First-principles data

crystal, space group, case, functional, remark, result, experiment
β-MnNi, -, -, DFT (r2SCAN), without LO-TO splitting, highest zone-center phonon 257 cm-1, -
NaSbO2 (sodium antimonite), P4mm, -, DFT (LDA), -, mean electronic relative permittivity 6.599; long-wavelength refractive index (mean over directions) 2.569, -
HfSi (hafnium monosilicide), Cmmm, at the lattice parameters of TiSi, DFT (r2SCAN), -, bulk modulus 252 GPa, -
VMnFe4, P-6m2, +1.5% biaxial strain in the (0001) plane, rev-vdW-DF2, "doubtful: the average over energy may be far from the value at the Fermi level itself, and can even change the other way", density of states within about 0.4 eV of the Fermi level 1.389 states/eV per atom; spin polarisation near the Fermi level -0.96 %, -
hexagonal LaH3O3, P6_3/m, -, DFT (PBE), -, hole mass (harmonic mean over directions) 1.069 m_e, -
V2AlO4, Fd-3m, -, DFT (LDA), -, lattice constant a 8.043 Å; density 4.925 g/cm³; mean distance to the nearest neighbour 1.815 Å; shortest distance from V to its first shell of neighbours 2.014 Å; longest distance from V to its first shell of neighbours 2.014 Å, a = 8.192 Å (diffraction)
HfZrW2Mo2, Imm2, -, DFT (r2SCAN), -, longest distance from W to its first shell of neighbours 2.696 Å, -
ScBiAl2O6, R3, "(0001) biaxial strain, ε = +2%", DFT (r2SCAN), -, "hole mass (harmonic mean over directions) 1.630 m_e; energy relative to the unstrained cell 11.39 meV/atom; mean in-plane stress, positive in tension 8.881 GPa", -